Calculated properties

- Rb2NbBr4I2 (I4/mmm): MS2 theoretical energy gap 0.00 eV
- C4H16Cl6N2Pt (Immm), -1.6% uniaxial strain along [100]: r2SCAN+D3(BJ) (remark: doubtful) average electron effective mass 1.62 m₀
- Ir3Cu7 (Cm): vdW-DF-C09 (remark: doubtful: it includes the strain energy of another functional's geometry) formation energy from the elements 0.11 eV atom⁻¹
- MgZn3Se4 (Cm), Cm order with 46% unlike pairs: DFT-PBEsol formation energy from the elements -0.79 eV atom⁻¹
- La3YSc2O9 (P3m1): hybrid DFT (HSE06) (remark: doubtful) harmonic average of the effective mass of holes over crystal directions 6.146 m₀
- C10H8N2S2 (P21/c): PBEsol+D3(BJ) theoretical minimum direct energy gap 3.045 eV
- In4BiTe3 (I4/mmm): PET-MAD-S 1.6 (machine-learned potential) formation energy from the elements -0.33 eV atom⁻¹
- CaPS3 (R-3): r2SCAN+D3(BJ) harmonic average of the effective mass of holes over crystal directions 1.468 m₀
- BaVO3 (P2_1/m), on the lattice of SrVO3: B1WC magnetic moment per atom 0.20 μ_B/atom
- CaTiSeO6 (P-31m): DFT-PBEsol theoretical energy gap 0.00 eV
- Zr5Mo2 (I4/mmm): DFT-PBEsol near-Fermi-level density of states (DOS, window half-width ≈ 0.2 eV) 1.136 states/eV per atom, shear modulus (VRH average) 47.31 GPa, Young's modulus (Voigt–Reuss–Hill average) 125.7 GPa, stiffness matrix element C11 230.2 GPa, stiffness matrix element C12 72.86 GPa, stiffness matrix element C13 92.95 GPa
- In3GaAl2As5P (Cm): MS0 strong-absorption edge at α = 10 × 10⁴ cm⁻¹ 2.200 eV, R(589 nm) 34.28 %, refractive index at 589 nm 3.785, k (589 nm) 0.374, refractive index at 193 nm 1.343, k (193 nm) 2.667
- Ga4NP2As (Cm): SCAN (remark: doubtful: it includes the strain energy of another functional's geometry) formation energy from the elements -0.33 eV atom⁻¹
- Na3ScCl6 (R-3), on the lattice of Na3LuCl6: DFT-PBEsol K_0 18 GPa
- MgZnGeSiAs4 (I-4), +2.4% uniaxial strain along [110], other dimensions held: PBEsol+D3(BJ) theoretical energy gap 0.74 eV
- SnS (P2_1/m), +3% biaxial strain in the (010) plane: PET-MAD-S 1.6 (machine-learned potential) mean atomic volume 26.2 Å^3/atom; vs lab value: unstrained SnS (Pnma): volume 24.19 Å³/atom (diffraction)
- TaCo (R-3m): DFT-PBEsol formation energy from the elements 0.21 eV atom⁻¹
- SrCaAg2O4 (P-1): SevenNet-0+D3(BJ) (machine-learned potential) mean atomic volume 14.3 Å^3/atom
- ScVTa2O8 (P2), -3% biaxial strain in the (001) plane: hybrid DFT (HSE06) maximum spin magnetic moment on a single atom 1.848 μ_B
- V2Au2Al3Ga (Fmmm): PET-MAD-S 1.6 (machine-learned potential) min. optical phonon freq. at Γ (imag. as negative) 70.71 cm^-1
- RhRu6Pt (P-6m2), on the lattice of RhCo6Pt: DFT-PBEsol stiffness matrix element C33 1249 GPa, stiffness matrix element C44 242.3 GPa, Poisson's ratio (Voigt–Reuss–Hill average) 0.309, longitudinal wave speed c_L in a polycrystal 8.165 km s⁻¹, shear sound speed (polycrystalline) 4.290 km s⁻¹, θ_D^el 632.5 K
- Zr2VNiGe2 (P-4m2): DFT (LDA) formation energy from the elements -0.70 eV atom⁻¹
- Cu9In2Ge (P4/mmm): MACE-MPA-0 (machine-learned potential) shear modulus (VRH average) 37.82 GPa, Young's modulus (Voigt–Reuss–Hill average) 102.2 GPa, stiffness matrix element C11 146.4 GPa, stiffness matrix element C12 98.20 GPa, stiffness matrix element C13 98.21 GPa, stiffness matrix element C33 143.5 GPa
- Pb4Ge3Sn (Cmm2): DFT-PBEsol R(589 nm) 51.28 %, refractive index at 589 nm 4.197, k (589 nm) 2.729, refractive index at 193 nm 0.668, k (193 nm) 1.864
- In4PAs2Sb (P-4m2): DFT (r2SCAN) (remark: doubtful: the gap is so narrow that the bands may be crossed or inverted) theoretical energy gap 0.07 eV
- Ta4W2Mo3 (P-3m1): hybrid DFT (HSE06) near-Fermi-level density of states (DOS, window half-width ≈ 0.2 eV) 0.496 states/eV per atom
- TiPt2S2Se4 (Cm), on the lattice of ZrPt2S2Se4: HSE06+D3 theoretical minimum direct energy gap 1.299 eV
- TaCr2C (Cmmm): DFT (r2SCAN) (remark: without LO-TO splitting) maximum zone-center phonon frequency (no LO-TO splitting) 719 cm^-1
- Ca3Y (Cmmm), at 6 GPa: DFT (r2SCAN) near-Fermi-level density of states (DOS, window half-width ≈ 0.2 eV) 1.403 states/eV per atom, average Fermi velocity 1.907 10⁵ m/s
- HfZrPtTe6 (Cm): rVV10 min. optical phonon freq. at Γ (imag. as negative) 46.42 cm^-1
- Cs3Na6SbAs2O12 (I222), +1.5% shear strain between [010] and [001]: DFT (r2SCAN) (remark: doubtful) harmonic average of the effective mass of holes over crystal directions 2.287 m₀
- WV2O6 (C2): DFT-PBEsol (remark: not the ground state) magnetic moment per atom 0.44 μ_B/atom